C3H4N4 (P21/c): calculated and measured properties

Volume. Calculations give 9.13 Å³/atom with r²SCAN+rVV10. In the lab it is 9.98 Å³/atom (295 K, diffraction).